Q: What does HSE06@PBE give for α-aluminum fluoride ((0001)-plane biaxial strain: +3%)?
A: The computed energy gap is 9.90 eV.
When unstrained AlF3 (R-3c) is measured, the band gap is 11.0 eV (approximate value).

Task: estimate the r2SCAN meta-GGA result for Ti2TaMo3 (space group Cmmm) (+2% biaxial strain in the (001) plane).
Answer: computed energy gap 0.00 eV

Q: What does B3LYP give for cubic aluminum phosphide (uniaxial ε_[110] = +1.6%, ε_⊥ = 0)?
A: The computed energy gap is 2.90 eV.
In the lab, unstrained AlP (cubic, F-43m) shows a band gap of 2.42 eV.

Q: What does DFT (PBEsol) give for Co1 Mn1 Sb4 (space group P2/m) (uniaxial ε_[100] = +2%, ε_⊥ = 0)?
A: The computed energy gap is 0.00 eV.

Task: estimate the GW (G₀W₀@PBE) result for rhombohedral barium titanate.
Answer: computed energy gap 4.25 eV
As measured, BaTiO3 (P4mm) has a band gap of 3.3 eV (n-type).

Task: estimate the HSE06 hybrid DFT result for a two-dimensional crystal of Se1 Te1 W1 (uniaxial strain ε_yy = +2%, y in-plane and ⊥ shortest lattice vector).
Answer: computed energy gap 1.86 eV

Q: What does revPBE give for TaW (space group Pm-3m)?
A: The computed energy gap is 0.00 eV.

Task: estimate the r2SCAN+rVV10 result for Mo4 S1 Se4 Te3 (space group P3m1) (remark: doubtful: so small a gap may close between the k-points).
Answer: computed energy gap 0.06 eV

Q: What does HSE06 hybrid DFT give for Ga1 N2 Sc1 (space group P3m1)?
A: The computed energy gap is 3.29 eV.

Task: estimate the DFT (PBE) result for zincblende indium arsenide (ε_biax = +2.25% in the (110) plane, all other strains zero).
Answer: computed energy gap 0.00 eV
In experiments on unstrained InAs (F-43m), the band gap is 0.36 eV.

Q: What does PW91 give for Ge3 Sn1 (space group P-3m1) ((0001)-plane biaxial strain: +1.5%)?
A: The computed energy gap is 0.00 eV.

Task: estimate the WC result for Al1 Cu1 Ni1 Ti1 (space group P4mm) ((001)-plane biaxial strain: -1.2%).
Answer: computed energy gap 0.00 eV

Task: estimate the PBEsol+D3 result for MgAg6Cl8 (space group Fm-3m) (-1.6% biaxial strain in the (110) plane).
Answer: computed energy gap 1.16 eV

Q: What does HSE06@PBE give for Al1 Ga2 In1 Se6 (space group Cm)?
A: The computed energy gap is 0.99 eV.

Q: What does SCAN give for Cd1 Mg2 O5 Zn2 (space group R3m) (under uniaxial strain of +2% in the [11-20] direction)?
A: The computed energy gap is 1.00 eV.

Q: What does DFT (PBE) give for cubic perovskite lanthanum aluminate ((111)-plane biaxial strain: -2.4%)?
A: The computed energy gap is 3.53 eV.
In experiments on unstrained LaAlO3 (perovskite, R-3c), the band gap is 5.6 eV.

Q: What does DFT (PBEsol) give for Ge (space group I4/mmm)?
A: The computed energy gap is 0.00 eV.

Task: estimate the WC result for Ru1 Si1 Zr1 (space group P-62m).
Answer: computed energy gap 0.00 eV
Measurements on it find a band gap of 0 eV (Fe2P type, a metal, no gap).

Q: What does DFT-LDA give for As1 Br4 Cu1 (space group C2/m)?
A: The computed energy gap is 0.20 eV.

Task: estimate the DFT (PBE) result for Al1 Ga3 O6 (space group Cm).
Answer: computed energy gap 2.48 eV
When Al0.5Ga1.5O3 (alloy, monoclinic beta, C2/m) is measured, the band gap is 5.15 eV (film, XPS energy loss onset).

Q: What does r2SCAN meta-GGA give for AsAlO3 (space group R3m)?
A: The computed energy gap is 4.24 eV.

Task: estimate the rSCAN result for Cr2F5 (space group C2/c).
Answer: computed energy gap 0.64 eV

Q: What does HSE06 hybrid DFT give for a two-dimensional crystal of Hf1 S2 Se2 Sn1 (uniaxial strain ε_yy = +1.5%, y in-plane and ⊥ shortest lattice vector)?
A: The computed energy gap is 0.18 eV.

Task: estimate the DFT (PBEsol) result for O6 Pb2 Sn1 Ti1 (space group P4/mmm).
Answer: computed energy gap 1.78 eV